Task: estimate the r2SCAN result for orthorhombic BaPdTl [Pbcm, orthorhombic].
Answer: calculated bandgap energy 0.00 eV

Task: estimate the r2SCAN result for Y2ReC2 [Pnma].
Answer: calculated bandgap energy 0.00 eV

Task: estimate the HSE06 result for Be2C [Fm-3m].
Answer: calculated bandgap energy 1.91 eV

Task: estimate the HSE06 result for orthorhombic Pr₂PtO₄ [Cmce, orthorhombic] (remark: 4f levels left out).
Answer: calculated bandgap energy 2.04 eV

Q: What does r²SCANh give for BaMg8Cd7O16 [P-1]?
A: The calculated bandgap energy is 2.90 eV.

Q: What does r²SCANh give for rhombohedral Ca₈In₁₆O₃₁S [R3m, rhombohedral]?
A: The calculated bandgap energy is 3.09 eV.

Task: estimate the HSE06 result for CdTiNb2O8 [P2].
Answer: calculated bandgap energy 4.06 eV

Q: What does DD-r²SCANH with spin-orbit coupling give for β-magnesium molybdate?
A: The calculated bandgap energy is 6.83 eV.
As measured, MgMoO4 (C2/m) has a band gap of 4.97 eV (single crystal, optical absorption edge).

Task: estimate the G0W0 with spin-orbit coupling result for monoclinic Zn₃Se₂S [Cc, monoclinic].
Answer: calculated bandgap energy 2.92 eV

Q: What does HSE06 give for CoRh2O4 [Fd-3m]?
A: The calculated bandgap energy is 2.74 eV.

Q: What does DD-r²SCANH with spin-orbit coupling give for ε-Bi2O3 [Pccn]?
A: The calculated bandgap energy is 3.78 eV.
When Bi2O3 (phase not stated) is measured, the band gap is 2.8 eV (n-type electrode).

Task: estimate the PBEsol result for orthorhombic Tb₂NiRh₂ [Cmce, orthorhombic] (remark: 4f levels left out).
Answer: calculated bandgap energy 0.00 eV

Task: estimate the HSE06 result for rhombohedral MgZr(BO₃)₂ [R3̄, rhombohedral].
Answer: calculated bandgap energy 6.06 eV

Q: What does HSE06 give for orthorhombic Rb₂As₃ [Fmmm, orthorhombic]?
A: The calculated bandgap energy is 0.94 eV.

Task: estimate the HSE06 result for rhombohedral K₃Ag₃As₂ [R3̄m, rhombohedral].
Answer: calculated bandgap energy 1.64 eV

Task: estimate the r²SCANh result for monoclinic Tl₈HfTi₇W₈O₄₀F₈ [Cm, monoclinic].
Answer: calculated bandgap energy 4.20 eV